First-principles data

Formula  Symmetry  Case  Theory  Remark  Result  observed
chalcopyrite CuGaSe2  I-42d  (110) surface, 7.9 Å film  PBEsol  -  theoretical band gap 1.1 eV  bulk CuGaSe2 (chalcopyrite, I-42d): band gap 1.67 eV (direct)
tetragonal BaFe2As2  I4/mmm  (100) surface, 11.7 Å film  PBEsol  doubtful  work function 3.8 eV  BaFe2As2 (122-type iron arsenide, I4/mmm): work function 1.8 eV ((001) face, photoemission spectroscopy)
α-PbO2-type SnO₂(1 0 0) surface  -  7.2 Å thick  PBE  -  mean distance to the nearest neighbour 2.031 Å; distance between the film's outermost nuclei 6.972 Å; shortest distance between two atoms 1.982 Å  -
Si₂CSn  No. 160  -  LDA  -  theoretical gap between filled and empty levels 0.000 eV  -
Sr4MgZnN4  Cmmm  (100) surface, 5.4 Å film  r²SCAN  -  mean distance to the nearest neighbour 2.160 Å; distance between the film's outermost nuclei 3.080 Å; shortest distance between two atoms 1.844 Å  -
Hf₅ZrN₆  No. 12  -  PBEsol  -  lattice constant a 5.513 Å; lattice constant b 9.554 Å; lattice constant c 5.510 Å; β of the conventional cell 109.5 °  -
cuprite Cu₂O  -  V_Cu⁰, supercell of 24 atoms, under copper-rich conditions  revPBE+D3(BJ)  doubtful: it includes the strain energy of another functional's geometry  formation energy 0.4 eV  -
SnSiGe2  P-4m2  -  LDA  -  theoretical band gap 0.2 eV  -